Simulation summary

Formula  Symmetry  System  Theory  Remark  Result  measured
Ni3SnPbS2  R-3m, rhombohedral  +3% biaxial strain parallel to (0001), zero out-of-plane strain  PET-MAD-S 1.6 (machine-learned potential)  -  strain energy 13.13 meV per atom; average in-plane stress (σxx + σyy)/2 (tensile > 0) 3.713 GPa  -
rock-salt InN  Fm-3m  on the lattice of HfN  DFT (PBE)  without LO-TO splitting  ω_max(Γ) 348 cm^-1  InN (F-43m): highest zone-centre phonon 457 cm⁻¹ (film, Raman scattering)
Nb2WO6  P42/mnm, tetragonal  -  LAK  -  near-Fermi-level density of states (DOS, window half-width ≈ 0.4 eV) 0.466 states/eV per atom  -
ordered Ta0.25Nb0.75P  C2, monoclinic  under uniaxial strain of +1% in the [100] direction  DFT (PBEsol)  -  strain energy 1.761 meV per atom; uniaxial tensile stress (negative in compression) 3.837 GPa  -
PbSrSn2O6  P-6m2, hexagonal  pressurized to 1.5 GPa  DFT (PBEsol)  -  mean atomic volume 14.7 A^3/atom  -
CoPdSi4  R-3m, rhombohedral  -  DFT (PBE)  -  mean atomic volume 14.4 A^3/atom  -
eta-carbide W3Co3C  -  -  DFT (PBE)  -  mean atomic volume 12.1 A^3/atom  -
SnMoSe4  P-6m2, hexagonal  -  PBE+D3(BJ)  -  crystal density 6.623 g/cm3; average nearest-neighbor distance ⟨dNN⟩ 2.643 Å; a 3.511 Å; c-axis length 12.46 Å; mean distance d_avg of the 6 nearest atoms from the Sn site 2.703 Å  -
ordered Hf0.25Zr0.5Ti0.25O2  P-4m2, tetragonal  pressurized to 8 GPa  DFT (PBE)  -  ΔV/V -4.432 %  -
Zr2CN  R-3m, rhombohedral  -  DFT (PBE)  -  near-Fermi-level density of states (DOS, window half-width ≈ 0.4 eV) 0.257 states/eV per atom; ΔE relative to the P3m1 configuration -13.20 meV per atom  -
ReSSe  P-3m1  -  optB88-vdW  -  enthalpy of formation -0.27 eV per atom  -
Al3PAs2  P3m1  +2.4% biaxial strain in the (0001) plane  DFT (r2SCAN)  -  mean atomic volume 22.9 A^3/atom  -
tin (Sn)  Imma, orthorhombic  biaxial ε∥ = -3%, (001) plane  DFT-LDA  -  near-Fermi-level density of states (DOS, window half-width ≈ 0.2 eV) 0.422 states/eV per atom; mean Fermi velocity ⟨vF⟩ 13.20 10⁵ m/s  -
ordered Hf0.5Zr0.5Mo2  F-43m, cubic  under uniaxial strain of -2% in the [001] direction  DFT (PBE)  -  near-Fermi-level density of states (DOS, window half-width ≈ 0.2 eV) 0.548 states/eV per atom; strain energy 3.813 meV per atom; uniaxial tensile stress (negative in compression) -3.190 GPa  -
Li2AgSn  F-43m, cubic  -  DFT (PBEsol)  -  enthalpy of formation -0.40 eV per atom  -
ordered Sn0.5Ge0.25Si0.25  R3m, rhombohedral  -  rev-vdW-DF2  -  enthalpy of formation 0.08 eV per atom  -
ordered HgTe0.5S0.5  Ima2, orthorhombic  -  DFT (PBEsol)  -  crystal density 9.501 g/cm3; average nearest-neighbor distance ⟨dNN⟩ 2.704 Å; a 7.292 Å; unit-cell parameter b 7.310 Å; c-axis length 7.355 Å; average distance from the Hg site to the atoms in its nearest-neighbour shell 3.144 Å  -
AuNiIn8  C222  -  MACE-MPA-0 (machine-learned potential)  without LO-TO splitting  ω_max(Γ) 152 cm^-1  -
VSiC2  P3m1, trigonal  -  DFT (PBE)  -  minimum optical phonon frequency ω_min at the Γ point (imaginary modes negative) 129.8 cm^-1  -
Sr2RuSnO6  P4/mmm  -  PET-OMat-S (machine-learned potential)  not the ground state  mean atomic volume 13.2 A^3/atom  -
Hf5NbC6  C2/m, monoclinic  biaxial ε∥ = -2%, (001) plane  DFT (PBE)  -  mean atomic volume 11.9 A^3/atom  -
Ti3VSi2Ge2  Pmmm  +1.6% biaxial strain in the (001) plane  DFT (PBE)  -  mean atomic volume 15.3 A^3/atom  -
ordered In0.25Ga0.75Te0.25Se0.75  P3m1, trigonal  -  GW (G0W0 from PBE)  -  calculated lowest direct bandgap 1.049 eV  -
Bh CoPt  P-6m2  on the lattice of CoAg  LAK  -  near-Fermi-level density of states (DOS, window half-width ≈ 0.2 eV) 0.952 states/eV per atom; mean Fermi velocity ⟨vF⟩ 4.102 10⁵ m/s; electron spin polarization in an energy window around EF -65.63 %; largest atomic spin magnetic moment 2.186 Bohr magnetons  unstrained CoPt (CuAuI type, P4/mmm): ordered moment 1.6 μB (for Co, atomically ordered)